First-principles data

According to r²SCAN, Ba2MgAgZn2 (Ibam, orthorhombic) has a magnitude of the Zn quadrupole coupling constant of 5.01 MHz and a maximum zinc nuclear quadrupole resonance (NQR) frequency of 1.48 MHz.
At the r²SCAN level, Y2MgAl2 (Cmmm, orthorhombic) shows a zz component of the Y electric-field-gradient tensor in its principal axis system of -3.97 ×10²¹ V/m², an asymmetry parameter η of the Y EFG tensor of 0.05, a zz component of the Mg electric-field-gradient tensor in its principal axis system of 0.24 ×10²¹ V/m², an asymmetry parameter η of the Mg EFG tensor of 0.80, a magnitude of the Mg quadrupole coupling constant of 1.16 MHz and a maximum magnesium nuclear quadrupole resonance (NQR) frequency of 0.318 MHz.
At the r²SCAN level, BaCo2In3 (Cmcm, orthorhombic) shows a number of electrons in occupied 5p states per In atom of 2.6 and a centroid of the occupied In 5p PDOS (EF = 0) of -2.86 eV.
At the r²SCAN+rVV10 level, C5H8NO3PS (P2_1/c, monoclinic) shows an average volume per atom of 10.0 Å3/atom. Measurements on it find a volume of 10.40 Å³/atom (200 K, diffraction).
According to r²SCAN, HfRh4Zn2Ga (P4/mmm) has a minimum Rh–Ga interatomic distance of 2.60 Å, a minimum Rh–Zn interatomic distance of 2.60 Å and a minimum Hf–Rh interatomic distance of 2.69 Å.
According to r²SCAN, YMnSi (Pnma, orthorhombic) has a plasma frequency of 1.85 eV, a square root of the mean-square Fermi velocity of 1.71 ×10⁵ m/s, an interconnect figure of merit ρλ of 26.5 ×10⁻¹⁶ Ω m², a minimum plasma frequency of 1.69 eV, a maximum plasma energy ħω_p of 2.05 eV and a best-axis ρλ of 21.7 ×10⁻¹⁶ Ω m².
According to r²SCAN, Ba2Au6Sn3 (P-62m, hexagonal) has an average volume per atom of 26.5 Å3/atom.
At the r²SCAN level, Hf2ZrV9 (R-3m) shows an on-site magnetic moment m_Zr of 0.09 Bohr magnetons.
At the r²SCAN level, Bi7Ta3O18 (C2/m, monoclinic) shows an energy offset between the first and second valence bands of 0.08 eV.
At the r²SCAN level, Y3RhIr2Zn2Sn (Amm2, orthorhombic) shows an imaginary part of the interband dielectric function at 0.5 eV of 94, an imaginary part of the interband dielectric function at 0.75 eV of 62, an imaginary part of the interband dielectric function at 1 eV of 36, an imaginary part of the interband dielectric function at 1.25 eV of 29, an imaginary part of the interband dielectric function at 1.5 eV of 28 and an imaginary part of the interband dielectric function at 2 eV of 16.
According to r²SCAN shifted to the HSE06 gap, RaSrCaMoO6 (F-43m) has an energy at which direct absorption first reaches 10 per micrometre of 3.99 eV, a direct absorption coefficient at 589 nm of 0.00 per μm and an ideal PCE at 0.5 μm absorber thickness (direct transitions only) of 0.4 %.
At the r²SCAN level, HfCoSi (Pnma, orthorhombic) shows a g(EF) of 0.40 per eV per atom.